{"formula": "Pd2SeI2", "sg": "I41/amd", "xc": "r2SCAN meta-GGA", "volume [Å³/atom]": 35}
{"formula": "ThB₂O₅", "sg": "I4₁/amd", "case": "no spin", "experimental value": "ThB2O5 (C2/c): volume = 12.59 Å³/atom (diffraction)", "xc": "r2SCAN meta-GGA", "volume [Å³/atom]": 13}
{"formula": "MgTiIrAl", "sg": "F-43m", "xc": "r2SCAN meta-GGA", "volume [Å³/atom]": 15}
{"formula": "SiO(OH)F", "sg": "P2₁2₁2₁", "xc": "r2SCAN+rVV10", "volume [Å³/atom]": 12}
{"formula": "LuMnGa", "sg": "P-62m", "xc": "r2SCAN meta-GGA", "volume [Å³/atom]": 19}
{"formula": "Li₂MgTl", "sg": "F-43m", "experimental value": "Li2MgTl (Fm-3m): volume = 19.68 Å³/atom (diffraction)", "xc": "DFT (PBE)", "volume [Å³/atom]": 20}
{"formula": "MgSeO₄", "sg": "Cmcm", "xc": "r2SCAN meta-GGA", "volume [Å³/atom]": 12}
{"formula": "BaCu4CdO4", "sg": "C2221", "xc": "r2SCAN meta-GGA", "volume [Å³/atom]": 16}